Calculated properties

In experiments on unstrained MoN (P63mc), the volume is 10.01 Å³/atom (diffraction). Calculations on MoN (P63/mmc) (-0.8% biaxial strain in the (0001) plane) with PET-OMAD-S (machine-learned potential) yield a volume of 9.7 Å³/atom.
With PET-OMAD-S (machine-learned potential), we obtain for W3Mo5N8 (P-3m1) a volume of 9.9 Å³/atom.
Calculations on FeCo6Pt (P4/mmm) (+0.75% biaxial strain in the (110) plane) with revPBE yield a net magnetic moment of 1.60 μB/atom.
With PBE+D3(BJ), we obtain for AlBNP (P-6m2) (-2% uniaxial strain along [11-20]) an energy relative to the unstrained cell of 6.988 meV/atom and a uniaxial stress, positive in tension of -7.963 GPa.
With GFN1-xTB (tight binding), we obtain for SiGe (Pm) (+2% biaxial strain in the (001) plane, other dimensions held) an energy relative to the unstrained cell of 9.936 meV/atom and a mean in-plane stress, positive in tension of 3.245 GPa.
With DFT-LDA, we obtain for half-Heusler ZrCoBi a theoretical smallest direct gap of 1.738 eV.
With DFT (PBE), we obtain for ordered In0.5Ga1.5O3 (R3) (on the lattice of InAl3O6) a mean distance to the nearest neighbour of 1.912 Å and a mean distance from the Ga site to its 6 nearest neighbours of 1.969 Å.
With DFT (PBEsol), we obtain for TaGe (P63/mmc) a density of states within about 0.2 eV of the Fermi level of 0.485 states/eV per atom.
With DFT (PBE), we obtain for Ga3AlP3As (Cm) (-1.5% biaxial strain in the (001) plane) a volume of 21.1 Å³/atom.
In the lab, PdFe (CuAuI type, P4/mmm) shows an ordered moment of 2.85 μB (for Fe). Calculations on PdFe (Pm-3m) with DFT (PBE) (remark: not the ground state) yield a mean Fermi velocity of 2.768 10⁵ m/s, a spin polarisation near the Fermi level of -84.64 %, an elastic constant C11 of 118.7 GPa, an elastic constant C12 of 176.3 GPa, an elastic constant C44 of 65.17 GPa and a largest spin moment on one atom of 3.090 μB.
Calculations on CdS (P-6m2) with PBE+D3(BJ) yield a density of states within about 0.4 eV of the Fermi level of 0.179 states/eV per atom and an energy relative to the zinc blende structure of 260.2 meV/atom.
Calculations on Na3MnTlIn (C2221) with DFT (PBE) yield a net magnetic moment of 0.00 μB/atom.
With r2SCAN meta-GGA, we obtain for K5Cr8O16 (P-1) a largest spin moment on one atom of 2.780 μB.
Calculations on ordered Zr0.5Ti0.5N (P4/mmm) (-1.5% uniaxial strain along [001]) with r2SCAN+rVV10 yield a theoretical band gap of 0.00 eV.
With HSE06@PBE, we obtain for CsAuSe (Cmcm) (+1.2% uniaxial strain along [100]) a theoretical band gap of 2.57 eV.
In the lab, unstrained Cu2NiSn (Fm-3m) shows a volume of 13.26 Å³/atom (diffraction). With r2SCAN meta-GGA, we obtain for Cu2NiSn (Amm2) (+2.25% uniaxial strain along [100]) a volume of 13.6 Å³/atom.
With DFT (PBEsol), we obtain for L12 SiNi3 a volume of 10.4 Å³/atom.
With MACE-MPA-0 (machine-learned potential), we obtain for MgZnGeO4 (I212121) (+1.2% uniaxial strain along [010]) an energy relative to the unstrained cell of 0.277 meV/atom and a uniaxial stress, positive in tension of 0.626 GPa.
With DFT (PBEsol), we obtain for In2GaAlP4 (I-4) (-2% biaxial strain in the (100) plane) a hole mass (harmonic mean over directions) of 0.226 m_e, an energy relative to the unstrained cell of 6.535 meV/atom and a mean in-plane stress, positive in tension of -2.326 GPa.
Experiment gives LiF (NaCl structure, Fm-3m) a band gap of 13.6 eV. Calculations on wurtzite LiF with GW (G₀W₀@PBEsol) yield a theoretical band gap of 12.02 eV.
With DFT (PBE), we obtain for FeCoMn2 (Fm-3m) a net magnetic moment of 1.74 μB/atom.
Calculations on Li3FeN2 (Ibam) with DFT (PBE) yield a volume of 8.9 Å³/atom.
With DFT (PBE), we obtain for PdCr2RuP4 (P-3m1) (-1.2% biaxial strain in the (0001) plane) a lattice constant a of 3.305 Å, a lattice constant c of 11.51 Å, a density of 6.637 g/cm³, a mean distance to the nearest neighbour of 2.357 Å, a shortest distance from P to its first shell of neighbours of 2.318 Å and a longest distance from P to its first shell of neighbours of 2.660 Å.
With DFT (PBEsol), we obtain for ordered OsGe0.25Si0.75 (R3) a theoretical smallest direct gap of 0.515 eV.